Calculated properties

We ran HISS on Sc2HfIn (P4/mmm, No. 123) and found that its DOS within ~0.4 eV of EF is 0.729 states/eV per atom. When TiNiPt2Al2 (Amm2, No. 38) is calculated with GGA-PBEsol, the formation energy is -0.8 eV per atom. We ran GGA-PBEsol on TiMo (Pmma, No. 51) (superlattice with a 2 + 2 repeat) and found that its mean atomic volume is 16 Å3/atom. We ran GGA-PBEsol on Ba2Cu2BiAs (P-6m2, No. 187) (superlattice with a 1 + 1 repeat) and found that its formation energy is -0.6 eV per atom. When ordered Hf1.5Zr1.5Ru2Ir (Pmma, No. 51) (superlattice with a 2 + 2 repeat) is calculated with GGA-PBEsol, the formation energy is -0.7 eV per atom. We ran PET-MAD-S 1.6 (machine-learned potential) on SrMg2Cu (Cmcm) and found that its Debye characteristic temperature from elastic data is 265.7 K. We ran r²SCAN on IrCo4 (I4/m, No. 87) (remark: doubtful: it includes the strain energy of another functional's geometry) and found that its formation energy is 0.0 eV per atom. When SrAgBiS3 (P21/m, No. 11) is calculated with GW (G0W0 from r2SCAN), the calculated VBM–CBM gap is 1.9 eV. We ran GGA-PBEsol on La2Ni4InPb (Pmm2, No. 25) (superlattice with a 1 + 1 repeat) and found that its DOS within ~0.4 eV of EF is 0.700 states/eV per atom. We ran r²SCAN on HfNbSi2C4 (Pm, No. 6) (superlattice with a 1 + 1 repeat) and found that its mean Hf–neighbor distance (4 nearest neighbors) is 2.182 Å and its mean Nb–neighbor distance (4 nearest neighbors) is 2.126 Å. As measured, PbO (P4/nmm) has a density of 9.13 g/cm³ (α) and a = 3.97, c = 5.02 Å (α, tetragonal). When litharge (PbO) is calculated with r2SCAN+D3(BJ), the D_calc is 9.243 g cm⁻³, the nearest-neighbor distance averaged over all atoms is 2.322 Å, the lattice parameter a is 3.992 Å, the c lattice constant is 5.033 Å and the mean Pb–neighbor distance (4 nearest neighbors) is 2.322 Å. We ran r²SCAN on CeAuSbBi (Pmm2, No. 25) and found that its DOS within ~0.4 eV of EF is 0.878 states/eV per atom, its degree of spin polarisation around EF is 63.06 % and its maximum site-projected spin moment is 0.842 μ_B. When TaCoNiAl (F-43m, No. 216) (superlattice with a 1 + 1 repeat) is calculated with EAM (force field), the mean atomic volume is 14 Å3/atom. Measurements on CdTe (F-43m) find a volume of 34.01 Å³/atom (diffraction). We ran HSE on hexagonal CdTe and found that its mean atomic volume is 35 Å3/atom. When UAs2O6 (C2/m) is calculated with HSE06+D3(BJ), the hole effective mass (harmonic mean over directions) is 1.082 mₑ. We ran MACE-MPA-0 (machine-learned potential) on VPdIr2Pt2 (C2/m, No. 12) (superlattice with a 1 + 1 repeat) and found that its formation energy is -0.2 eV per atom. When HfBiSb (P4/nmm, No. 129) (superlattice with a 1 + 1 repeat) is calculated with r²SCAN (remark: doubtful), the elastic stiffness constant C12 is 85.48 GPa. We ran PET-OMAD-S+D3(BJ) (machine-learned potential) on chalcopyrite AgAlS2 and found that its formation energy is -0.8 eV per atom. When Ca4LaLuGe2N2 (P4/mmm, No. 123) (superlattice with a 1 + 1 repeat) is calculated with GGA-PBEsol, the DOS within ~0.4 eV of EF is 0.083 states/eV per atom, the polycrystalline shear modulus in the Voigt-Reuss-Hill approximation is 58.81 GPa, the isotropic Young's modulus in the Voigt–Reuss–Hill (VRH) scheme is 139.0 GPa, the elastic stiffness constant C11 is 154.0 GPa, the elastic stiffness constant C12 is 23.81 GPa and the elastic stiffness constant C13 is 31.95 GPa. As measured, ZnGeAs2 (I-42d) has a volume of 22.40 Å³/atom (diffraction). When chalcopyrite ZnGeAs2 (I-42d) is calculated with HSE, the mean atomic volume is 23 Å3/atom. We ran SevenNet-0 (machine-learned potential) on NbVFe (P4/mmm, No. 123) (superlattice with a 1 + 1 repeat) and found that its mean atomic volume is 14 Å3/atom. When ordered Ta3Al0.5Ga0.5 (Amm2, No. 38) (superlattice with a 1 + 1 repeat) is calculated with r²SCAN, the DOS within ~0.4 eV of EF is 0.516 states/eV per atom. We ran DFT-LDA on ordered Hf0.25Zr0.25Ti0.5Te2 (P2/m, No. 10) (superlattice with a 1 + 1 repeat) (remark: doubtful: it includes the strain energy of another functional's geometry) and found that its formation energy is -0.8 eV per atom. We ran HISS on TaPd5 (C2/m, No. 12) and found that its calculated VBM–CBM gap is 0.0 eV.